Computed values

| Crystal | Symmetry | System | Method | Remark | Result | lab value |
|---|---|---|---|---|---|---|
| nickel sulfide (NiS) | P213, #198 | - | DFT (r2SCAN) | the magnetic order is undecided | net magnetic moment 0.26 μB/atom | - |
| potassium palladium telluride (K2PdTe) | Cmcm, #63 | - | hybrid DFT (HSE06) | - | computed least direct gap 1.50 eV | - |
| B5C2 | C2, #5 | - | r2SCAN+rVV10 | - | volume 6.8 Å³/atom | - |
| MgZn7O8 | F-43m | - | DFT (r2SCAN) | - | shear modulus 42 GPa; Young's modulus 115 GPa | - |
| CdIn2GeN4 | Pmn21 | - | DFT (r2SCAN) | - | net magnetic moment 0.00 μB/atom | - |
| sodium indium sulfide (NaInS2) | R-3m, #166 | - | DFT (r2SCAN) | - | volume 20.9 Å³/atom | volume 20.76 Å³/atom (diffraction) |
| K2Ba6Cd7Sn9Ge30 | R3, #146 | - | r2SCAN+rVV10 | - | formation energy -0.24 eV/atom | - |
| In4AsTe3 | Pm-3m, #221 | - | DFT (r2SCAN) | - | volume 28.4 Å³/atom | - |
| half-Heusler MnIrSn | - | - | DFT (r2SCAN) | - | net magnetic moment 0.00 μB/atom | - |
| Ga4SiO8 | C2/m, #12 | - | hybrid DFT (HSE06) | - | computed band gap 4.60 eV | - |
| zirconium selenide (Zr2Se3) | R-3, #148 | - | r2SCAN+rVV10 | - | plasma frequency along a 3.31 eV; plasma frequency along b 3.31 eV; plasma frequency along c 1.21 eV; highest plasma frequency of any direction 3.31 eV | - |
| Bi2Ti2O7 | P41212 | - | r2SCANh | without LO-TO splitting | highest zone-center phonon frequency 807 cm-1 | - |
| HgMoAs2Se2 | P3m1, #156 | - | r2SCAN+rVV10 | - | net magnetic moment 0.00 μB/atom | - |
| ordered Ga0.25Al0.75 | Pm-3m, #221 | - | DFT (r2SCAN) | - | volume 16.1 Å³/atom | - |
| ZnBeTe2 | I-42d | temperature: 300 | Boltzmann equation in PET-MAD, on a structure that the potential relaxed and DFT didn't | - | mean lattice thermal conductivity at 300 K by the Boltzmann equation in a learned potential 17.42 W/(m K); lattice thermal conductivity in its best direction at 300 K by the Boltzmann equation in a learned potential 18.03 W/(m K); lattice thermal conductivity in its worst direction at 300 K by the Boltzmann equation in a learned potential 16.19 W/(m K); ratio of the best direction's lattice thermal conductivity to the worst's at 300 K by the Boltzmann equation in a learned potential 1.11; mean lattice thermal conductivity with one isotope of each element at 300 K by the Boltzmann equation in a learned potential 18.35 W/(m K); mean width of the phonons, as a share of their frequency, at 300 K by the Boltzmann equation in a learned potential 0.58 % | - |
| sodium vanadium chloride (NaVCl6) | C2/c, #15 | (101) slab | r2SCAN+rVV10 | perhaps lowered by a distortion | surface energy 0.20 J/m2 | - |